According to PET-OMat-S (machine-learned potential), FeAu3 (space group Pmmn) (remark: without LO-TO splitting) has a maximum zone-center phonon frequency (no LO-TO splitting) of 159 1/cm.
According to r2SCAN meta-GGA, wurtzite-kesterite CZSiS (ε_[100] = +1%, uniaxial) has a cell parameter a of 6.173 angstrom, a b of 6.353 angstrom, a c lattice constant of 9.599 angstrom, a density of 4.016 g/cc, an average nearest-neighbor distance ⟨d_NN⟩ of 2.205 angstrom and a distance from zinc to the closest atom in its first coordination shell of 2.322 angstrom. Experimentally, Cu2ZnSiS4 (Pc) has a = 6.134 Å (synchrotron powder X-ray diffraction, on the paper's own axes). Experimentally, unstrained Cu2ZnSiS4 (α, orthorhombic) has a density of 3.94 g/cm³ (experimental density).
At the AM05 level, hafnium tin selenide (HfSn₅Se₁₂) (space group No. 5) (remark: doubtful: it includes the strain energy of another functional's geometry) shows a formation energy of -0.43 eV per atom.
According to DFT (PBEsol), SrBa₃SSe₃ (space group No. 47) has an ε_∞ (isotropic average) of 5.362 and a n_∞ (orientational average) of 2.316.